According to GGA-PBE, SnSi2O6 (C2, #5) (+1% uniaxial strain parallel to [100]) has a theoretical smallest direct gap of 3.789 eV.

According to RPBE, tantalum molybdenum sulfide (TaMoS4) (P-6m2, #187) (+3.6% (0001) biaxial strain, out-of-plane dimension fixed) has a density of states within about 0.2 eV of the Fermi level of 0.408 states/eV per atom.

According to DFT-LDA, LaYO3 (lanthanum yttrium oxide) (P-3m1, #164) (biaxially strained by +1.2% in the (0001) plane) has a theoretical band gap of 3.58 eV.

According to PBEsol+D3(BJ), rock-salt potassium fluoride (biaxially strained by +0.8% in the (001) plane) has an energy relative to the unstrained cell of 0.693 meV/atom and a mean in-plane stress, positive in tension of 0.748 GPa.

At the r2SCAN+D3(BJ) level, ordered Sn3Sb0.5As1.5 (R-3m, #166) (remark: doubtful: the k-mesh, or the interpolation on it, may be too coarse) shows a density of states within about 0.2 eV of the Fermi level of 0.261 states/eV per atom.

At the BLYP+U level, Li2CoMn3O8 (R3m) (+0.5% biaxial strain in the (0001) plane) shows a largest spin moment on one atom of 2.983 μB.

At the PBE+U level, CaEuAl8 (Cmmm) shows a theoretical band gap of 0.00 eV.

According to MEAM (force field), Fe3Co2Ni (P2/m) has a shear modulus (Hill average) of 65.86 GPa, a Young's modulus (Hill average) of 178.3 GPa, a Poisson's ratio (Hill average) of 0.354, a longitudinal speed of sound in a polycrystal of 5.954 km/s, a transverse speed of sound in a polycrystal of 2.832 km/s and an elastic Debye temperature of 419.0 K.

At the PBE+D3(BJ) level, bismuth niobium carbide (BiNbC2) (R3m, #160) shows a theoretical smallest direct gap of 0.977 eV.

According to rigid-ion Morse (force field), ordered Ca0.5Sr0.5ZrO3 (P4/mmm, #123) has a volume of 14.2 Å³ per atom.

According to SevenNet-0 (machine-learned potential), CrMnZnAl9 (P-6m2) has a formation energy of -0.10 eV per atom.

According to SevenNet-l3i5 (machine-learned potential), LuYNi4Si4 (C2/m) (-0.75% biaxial strain in the (001) plane) has an energy relative to the unstrained cell of 1.303 meV/atom and a mean in-plane stress, positive in tension of -1.905 GPa.

According to DFT-LDA, KTaO3 (R-3) has a theoretical smallest direct gap of 4.678 eV. Experimentally, KTaO3 (Pm-3m) has a smallest direct gap of 4.15 eV (295 K, spectroscopic ellipsometry).

According to PET-OMAD-S (machine-learned potential), Ge2Bi2STe4 (Cm) has a formation energy of -0.12 eV per atom.

At the PET-OMat-S (machine-learned potential) level, gold silver antimonide (Au4Ag5Sb3) (P3m1, #156) shows a volume of 20.2 Å³ per atom.

At the GGA-PBEsol level, BaBSiH (P3m1) (remark: without LO-TO splitting) shows a highest zone-center phonon of 1974 cm⁻¹.